DFT results

crystal  space group  system  functional  result  measured
P4S10  P-1, triclinic  -  r2SCAN+D4  V/N 25.4 A^3/atom  -
Th3TlC2  P6_3/mmc, hexagonal  (20-21) facet  r²SCAN  surface energy γ 1.18 J/m2  -
VO2  P-1, triclinic  -  HSE06  formation energy per atom -2.60 eV atom⁻¹  V2O4 (P21/c): formation enthalpy = -342 kcal/mol (298 K)
LiCaAs  Pnma, orthorhombic  -  r²SCAN  bulk modulus B0 46 GPa  -
BaSrSiO4  P2_1/m, monoclinic  (102) facet  r2SCAN+rVV10  surface energy γ 0.80 J/m2  -
MgSnN2  I-42d, tetragonal  -  HSE06  calculated min. direct gap 2.18 eV  MgSnN2 (alloy, Fm-3m): band gap = 2.3 eV
Mg2PN3  Cmc2_1, orthorhombic  -  r²SCAN  formation energy per atom -1.12 eV atom⁻¹  -
CuInSnSe4  I-4, tetragonal  -  r2SCAN+rVV10  V/N 26.3 A^3/atom  -
MgPtO3  R-3, rhombohedral  -  r²SCAN  bulk modulus B0 177 GPa  -
Sc3As2  Pnma, orthorhombic  -  r²SCAN  formation energy per atom -1.31 eV atom⁻¹  -
ZrCoGe2  P4/nmm, tetragonal  -  r2SCAN+DMFT at 600 K with a fixed double counting, paramagnetic  energy gap from paramagnetic DMFT 0.0 eV; correlation-induced mass enhancement calculated with DMFT 1.21; linear specific-heat coefficient γ (DMFT, per f.u.) 5.2 mJ/(mol K²); maximum DMFT instantaneous local moment √⟨m_z²⟩ 1.41 μB; largest long-lived local moment along one axis in paramagnetic DMFT 0.16 μB  -
Cd4ZnS5  I-4  -  derived from G₀W₀@HSE06  Eg(G0W0) − Eg(HSE06) 0.47 eV  -
MnFe3Al  P21/c  (11-2) surface  r²SCAN  surface energy γ 2.16 J/m2  -
Th2S3-type Ti2O3  Pnma  -  r²SCAN  calculated min. direct gap 0.36 eV  -
NdNiGe2  Cmcm  -  r²SCAN  bulk modulus B0 106 GPa  -
NaCl-type BaTe  -  -  diffusion Monte Carlo on cohesion (with LDA's fixed nodes, against r2SCAN)  ΔE_coh (DMC − DFT) 0.07 eV atom⁻¹  -